Simulation summary

Cd2SbPO6, two-dimensional structure; DFT-HSE06 (remark: doubtful); ionization potential (IP): 7.30 eV
InSe (space group R3m), sheet, 3 layers; TPSS; electron affinity (EA): 4.59 eV [measured: InSe (layered, R3m): electron affinity 4.45 eV (few layers)]
Nb2CN (space group P-3m1, no. 164), neutral carbon antisite on the nitrogen site (CN), 36-atom supercell, referenced to the pure elements; DFT-PBEsol; E_form: 1.82 eV
GeSi3(11-20) slab (space group R3m, no. 160), 5.8 Å thick hydrogen-passivated film; PW91; calculated band gap Eg: 1.49 eV
As2Se3 (arsenic selenide) (space group C2/m, no. 12), two-dimensional structure, layer count 1; DFT-HSE06; electron affinity (EA): 4.29 eV
L12 MnPt3(111) slab (space group Pm-3m, no. 221), t_film = 15.6 Å; DFT-r2SCAN; maximum spin magnetic moment on a single atom: 4.194 μB
ullmannite-type PdSbSe(001) slab, t_film = 6.3 Å; DFT-PBE (remark: doubtful: the gap is so narrow that the bands may be crossed or inverted); calculated min. direct gap: 0.199 eV
MgZn2O3 (space group P3m1), N substituting for O (site 3 of 6), 16.7% N; DFT-PBEsol; total magnetic moment per cell: 0.950 μB; maximum spin magnetic moment on a single atom: 0.314 μB
Sb2O2BrI (space group P4mm, no. 99); DFT-HSE06; calculated min. direct gap: 2.354 eV
TaMoS3Se (space group P3m1, no. 156), neutral molybdenum antisite on the tantalum site (MoTa), 24-atom supercell, referenced to the pure elements; DFT-r2SCAN (remark: doubtful: it includes the strain energy of another functional's geometry); E_form: 0.50 eV
In2Ga3YN6 (space group P3m1), C substituting for N (site 1 of 6), 5.56% C; DFT-PBEsol; lattice parameter along the a axis: 3.391 angstrom; lattice constant c: 16.68 angstrom; mean distance between the dopant and its 4 nearest neighbours: 2.082 angstrom; volumetric strain based on volume per atom: 0.467 %
RuAl2 (space group I4/mmm), (110) surface, 17.7 Å film; WC (remark: doubtful: it includes the strain energy of another functional's geometry); E_surf: 1.92 J/m^2